Calculated properties

Compound & Symmetry & Case & Functional & Remark & Result & experiment \\
\hline
magnesite (MgCO$_{3}$) & - & - & r2SCANh & - & theoretical E$_{gap}$ 6.90 eV & - \\
tetragonal Mo$_{2}$N & - & - & vdW-DF3-opt2 & - & isotropic modulus of rigidity 100 GPa; effective isotropic Young modulus Y 272 GPa; orientation-averaged Poisson's ratio 0.355; second-order elastic constant C$_{11}$ 574 GPa; second-order elastic constant C$_{12}$ 151 GPa; second-order elastic constant C$_{13}$ 242 GPa & Mo2N (fcc, Fm-3m): Young's modulus = 401 GPa (film, nanoindentation) \\
InAlP2 & I-42d & - & HSEsol & - & E$_{form}$ -0.52 eV per atom & - \\
LuNi$_{2}$B$_{2}$C & I4/mmm & - & RPBE & - & bulk elastic modulus 178 GPa & - \\
CsCu$_{2}$I$_{3}$ & Cmcm & - & HSE06 & - & a-axis length 11.169 Å; b 14.114 Å; length of lattice vector c 5.797 Å & a = 10.505, b = 13.147, c = 6.072 Å (diffraction, on the paper's own axes) \\
MgFe2O4 & Imma & - & vdW-DF-cx & - & E$_{form}$ -1.80 eV per atom & MgFe2O4 (magnesioferrite, inverse spinel, Fd-3m): formation enthalpy = -2.1135 eV/atom (298 K) \\
olivine LiFePO$_{4}$ & - & - & PBEsol & - & theoretical E$_{gap}$ 0.30 eV & - \\
KSi$_{2}$P$_{3}$ & C2/c & at the r²SCAN equilibrium geometry & LC-ωPBE & - & theoretical E$_{gap}$ 6.24 eV & - \\
RbFeMo$_{2}$O$_{8}$ & P$\bar{3}$m1 & - & revPBE+D3 & D3 may have made this false; without LO-TO splitting & top zone-centre optical mode 931 cm-1 & - \\
orthorhombic I & - & - & revPBE & it relaxed far from the starting structure & a-axis length 12.596 Å; b 4.911 Å; length of lattice vector c 9.904 Å & a = 7.258, b = 4.783, c = 9.824 Å (293 K, selected crystallographic value, on the paper's own axes) \\
Ga$_{4}$SnSe$_{7}$ & Pc & - & RPBE & - & volume per atom 30.2 Å^3/atom & volume = 26.25 Å³/atom (293 K, diffraction) \\
Sr$_{2}$AlNbO$_{6}$ & Fm$\bar{3}$m & - & PBE+D3 & - & clamped-ion dielectric permittivity ε(∞) 4.58 & - \\